RuPdSi<sub>2</sub> [P4/mmm]
functional: PET-OMat-S (machine-learned potential)
ΔE<sub>f</sub>: -0.37 eV per atom

cubic ZrN
functional: DFT (r2SCAN)
ΔE<sub>f</sub>: -1.94 eV per atom
experiment: formation enthalpy -365.3 kJ/mol (298 K, NIST-JANAF thermochemical tables)

InGaN2 [I-42d]
functional: DFT (LDA)
ΔE<sub>f</sub>: -0.42 eV per atom

YScAlN<sub>3</sub> [P3m1]
functional: DFT (LDA)
ΔE<sub>f</sub>: -1.88 eV per atom

ordered Rb<sub>0.25</sub>Li<sub>0.75</sub>I [Pm-3m]
functional: DFT (PBEsol)
ΔE<sub>f</sub>: -1.29 eV per atom

ordered Ta<sub>0.5</sub>Nb<sub>0.5</sub>C [P-4m2]
functional: DFT (PBE)
ΔE<sub>f</sub>: -0.09 eV per atom

RuRhAgAl [F-43m]
functional: MACE-MPA-0 (machine-learned potential)
ΔE<sub>f</sub>: -0.06 eV per atom

In<sub>2</sub>AlP<sub>3</sub> [I-4m2]
functional: DFT (PBE)
ΔE<sub>f</sub>: -0.37 eV per atom

Ti<sub>3</sub>AlGe [Pm-3m]
functional: DFT (PBE)
ΔE<sub>f</sub>: 0.26 eV per atom

TiSnS<sub>4</sub> [I-4]
functional: PET-OMAD-S (machine-learned potential)
ΔE<sub>f</sub>: -0.67 eV per atom

Zr<sub>2</sub>NbCN<sub>2</sub> [I4mm]
functional: SevenNet-l3i5 (machine-learned potential)
ΔE<sub>f</sub>: -1.23 eV per atom

β-LiPb [Pm-3m]
functional: PET-OMAD-S (machine-learned potential)
ΔE<sub>f</sub>: -0.30 eV per atom
experiment: formation enthalpy -61.2 kJ/mol (β-brass type, 298 K)

soda niter (NaNO<sub>3</sub>)
functional: DFT (PBEsol)
ΔE<sub>f</sub>: -1.06 eV per atom
experiment: formation enthalpy -0.9699 eV/atom (298 K)

ordered Ta<sub>0.5</sub>Nb<sub>0.5</sub>Co<sub>3</sub> [P-6m2]
functional: PET-OMat-S (machine-learned potential)
ΔE<sub>f</sub>: -0.21 eV per atom

ZrNbSi<sub>2</sub> [R-3m]
functional: DFT (PBE)
remark: doubtful: it includes the strain energy of another functional's geometry
ΔE<sub>f</sub>: -0.48 eV per atom

Ba<sub>2</sub>Mg<sub>4</sub>Bi<sub>3</sub>As [Cm]
functional: DFT (PBEsol)
ΔE<sub>f</sub>: -0.70 eV per atom

V<sub>3</sub>HfCN<sub>3</sub> [P4mm]
functional: DFT (PBE)
remark: doubtful: it includes the strain energy of another functional's geometry
ΔE<sub>f</sub>: -0.98 eV per atom

LaPb<sub>3</sub>Te<sub>4</sub> [Pm-3m]
functional: DFT (LDA)
ΔE<sub>f</sub>: -0.64 eV per atom

ZnPt [Pm-3m]
functional: DFT (PBEsol)
ΔE<sub>f</sub>: -0.52 eV per atom

TlBiTe<sub>2</sub> [R-3m]
functional: PET-OMat-S (machine-learned potential)
ΔE<sub>f</sub>: -0.31 eV per atom

NaNCO [R3m]
functional: DFT (PBEsol)
ΔE<sub>f</sub>: -0.96 eV per atom
experiment: formation enthalpy -405 kJ/mol, or -1.05 eV/atom (298.15 K, critically evaluated thermochemical data)

AgAlSi [P4/nmm]
functional: DFT (r2SCAN)
ΔE<sub>f</sub>: 0.20 eV per atom

TaSi<sub>3</sub>C<sub>4</sub> [P3m1]
functional: DFT (r2SCAN)
ΔE<sub>f</sub>: -0.16 eV per atom

TaZrC<sub>2</sub> [P-6m2]
functional: SevenNet-l3i5 (machine-learned potential)
ΔE<sub>f</sub>: -0.18 eV per atom